Compound & Space group & System & expt. & Method & Remark & Volume [Å³ per atom] \\
\hline
CH$_{6}$N$_{3}$O$_{4}$Re & P$\bar{1}$, no. 2 & - & volume 10.30 Å³/atom (100 K, diffraction) & PET-OMat-S+D3(BJ) (machine-learned potential) & - & 10.3 \\
zinc telluride & P6$_{4}$22, no. 181 & (10$\bar{1}$0)-plane biaxial strain: -3% & unstrained ZnTe (F-43m): volume 28.22 Å³/atom (diffraction) & r2SCAN & - & 24.9 \\
Zn$_{2}$Sn$_{2}$BiAsSb$_{2}$ & P1, no. 1 & +1.2% strain applied along the [001] axis & - & PBEsol & - & 30.3 \\
Ba$_{2}$HfSTe$_{2}$Se & Immm, no. 71 & - & - & r2SCAN & doubtful & 32.6 \\
B2 IrAl & Pm$\bar{3}$m, no. 221 & (111)-plane biaxial strain: -0.75% & - & optB88-vdW & - & 13.8 \\
Nb$_{8}$Ni intermetallic & Fmmm, no. 69 & at 4 gigapascals & - & r2SCAN & - & 16.8 \\
C$_{23}$H$_{11}$F$_{5}$O$_{2}$S$_{2}$ & P$\bar{1}$, no. 2 & at 1 gigapascals & C23H11F5O2S2 (P-1) at ambient pressure: volume 11.21 Å³/atom (293 K, diffraction) & LDA & - & 9.3 \\
PoBiBr & P3m1 & - & - & optB88-vdW & - & 36.7 \\
terbium oxyselenide & I4/mmm, no. 139 & - & - & PBEsol & - & 17.2 \\
Ti$_{3}$Ru$_{2}$Cu intermetallic & P4/mmm, no. 123 & - & - & SG4 & - & 14.1 \\
BaPbNCl & Pmm2 & at 3 GPa & - & r2SCAN & - & 25.4 \\
silica & P1, no. 1 & +1% strain applied along the [100] axis & unstrained SiO2 (P1): volume 14.74 Å³/atom (diffraction) & non-SCC DFTB (tight binding) & - & 16.3 \\
Ti$_{6}$Co$_{4}$Si$_{3}$Ge$_{3}$ & Amm2, no. 38 & - & - & PBEsol & - & 13.7 \\
PtCu$_{6}$ intermetallic & R$\bar{3}$, no. 148 & - & - & PBEsol & - & 11.9 \\
CdZn$_{5}$S$_{4}$Te$_{2}$ & R3, no. 146 & - & - & PET-OMat-S (machine-learned potential) & - & 24.1 \\
CeNiHg intermetallic & P$\bar{6}$2m, no. 189 & - & - & PBEsol & - & 19.7 \\
InGa$_{2}$BP$_{4}$ & Amm2, no. 38 & - & - & PBEsol & - & 19.1 \\
Ti$_{3}$Cr$_{2}$C$_{2}$N$_{3}$ & I4mm, no. 107 & - & - & PBEsol & - & 9.1 \\
Mg$_{2}$ZnHg$_{9}$S$_{6}$Te$_{6}$ & Cm, no. 8 & - & - & r2SCAN & - & 29.7 \\
Cu$_{2}$MnGa intermetallic & Fm$\bar{3}$m, no. 225 & - & - & rVV10 & - & 13.3 \\
rubidium gold copper selenide Rb$_{2}$AuCuSe$_{2}$ & C2/m, no. 12 & - & - & PET-OMAD-S+D3(BJ) (machine-learned potential) & - & 30.6 \\
BaMnSb2O8 & C2/m & spins parallel & - & LDA & - & 14.2 \\
Mg2HfGeO6 & R3 & - & - & r2SCAN & - & 10.5 \\
LaTiNO$_{2}$ & I2$_{1}$2$_{1}$2$_{1}$, no. 24 & (001)-plane biaxial strain: +3% & - & PBEsol & - & 12.6 \\